DFT results

[DFT-PBE] LaBiSc2O6 (space group #156), under 5 GPa pressure: atomic volume = 13.4 A^3/atom
[r2SCAN+D3(BJ)-ATM] CO2 (space group #152): atomic volume = 7.1 A^3/atom; vs experiment: CO2 (Pa-3): volume 14.82 Å³/atom (150 K, diffraction)
[SevenNet-l3i5 (machine-learned potential)] HfV3O8 (space group Immm): atomic volume = 10.9 A^3/atom
[DFT (LDA)] CrMoN2 (space group #25): atomic volume = 8.7 A^3/atom
[rev-vdW-DF2] GaBNP (space group #187): atomic volume = 15.2 A^3/atom
[MACE-MPA-0 (machine-learned potential)] In2NAs (space group #31), (001) plane strained biaxially by +3.6%: atomic volume = 22.4 A^3/atom
[DFT-r2SCAN] ordered Sn0.25Si0.75 (space group #166): atomic volume = 24.8 A^3/atom
[SCAN] Sc (space group #225): atomic volume = 24.8 A^3/atom; vs experiment: volume 23.41 Å³/atom (diffraction)